Crystal & Space group & System & measured & Functional & Remark & Result \\
\hline
rutile vanadium dioxide & - & +3% strain applied along the [110] axis & unstrained VO2 (P42/mnm): volume = 9.77 Å³/atom (diffraction) & MACE-MPA-0 (machine-learned potential) & - & mean atomic volume 10.5 Å³ per atom \\
Ag$_{3}$Mn$_{3}$S$_{8}$V & No. 166 & (0001)-plane biaxial strain: -0.75% & - & DFT-HSE06 & - & magnetic moment per atom 0.87 μ_B/atom \\
CrHf$_{2}$Si$_{6}$ & No. 21 & - & - & TPSS & doubtful: it includes the strain energy of another functional's geometry & formation energy -0.42 eV atom⁻¹ \\
CoPt$_{5}$ & No. 12 & - & - & DFT-PBEsol & - & electronic density of states near the Fermi level (within about 0.2 eV) 1.264 states/eV per atom; spin polarisation of the electronic states near the Fermi level -27.83 %; largest on-site spin moment 2.139 Bohr magnetons \\